BaTe4O9 (C2/c) was studied in revPBE, where its electronic permittivity equals 4.05.

Within B3LYP, scacchite (manganese dichloride) (No. 166) (remark: it relaxed far from the starting structure) is found to have a calculated least direct gap of 5.23 eV.

Within CAM-B3LYP, elpasolite caesium sodium bismuth chloride (on the r2SCAN+rVV10 structure) is found to have a calculated least direct gap of 7.65 eV.

LiH (Fm-3m) was studied in RPBE, where its volume equals 8.4 Å³ per atom. In experiments on LiH (Fm-3m), the volume is 8.16 Å³/atom (diffraction).

zircon-type neodymium orthovanadate was studied in MS2, where its volume equals 14.4 Å³ per atom. Experimentally, it has a volume of 14.39 Å³/atom (diffraction).

ilmenite cobalt metatitanate (on the r2SCAN+U structure) was studied in G0W0@r2SCAN+U, where its calculated band gap equals 3.27 eV. When CoTiO3 (R-3) is measured, the band gap is 2.2 eV.

Within LAK, vacancy-ordered double perovskite cesium hexabromotellurate(IV) is found to have a formation energy of -1.22 eV per atom.

copper iron diselenide (CuFeSe2) (No. 111) was studied in revTPSS, where its volume equals 20.2 Å³ per atom. Experiment gives CuFeSe2 (P-42c) a volume of 21.12 Å³/atom (diffraction).

Within B3LYP, sodium lutetium sulfide (NaLuS2) (No. 166) is found to have a calculated band gap of 3.81 eV.

rutile manganous fluoride was studied in BLYP, where its electronic permittivity equals 2.85. As measured, it has an electronic permittivity of 2.25 (rutile, single crystal, along c, infrared reflectivity).

CsCl-type nickel monoaluminide was studied in r2SCAN0, where its formation energy equals -0.68 eV per atom. As measured, it has a formation enthalpy of -120 kJ/mol (B2).

MoI2 (Cmce) was studied in MS2, where its formation energy equals -0.40 eV per atom. As measured, it has a formation enthalpy of -105 kJ/mol.

Within r2SCAN with spin-orbit coupling, diamond cubic elemental silicon (No. 227) (on the r2SCAN structure) is found to have a calculated band gap of 0.75 eV. In the lab, Si (Fd-3m) shows a band gap of 1.12 eV (diamond structure).

CeRu4Sb12 (No. 204) was studied in r2SCANh, where its magnetic moment equals 0.03 μB per atom.

calcium tantalum oxynitride (CaTaO2N) (No. 26) was studied in PBE+D3, where its formation energy equals -2.48 eV per atom.

Within vdW-DF2, lithium selenogallate (LiGaSe2) (No. 33) is found to have a volume of 25.5 Å³ per atom. When it is measured, the volume is 22.98 Å³/atom (diffraction).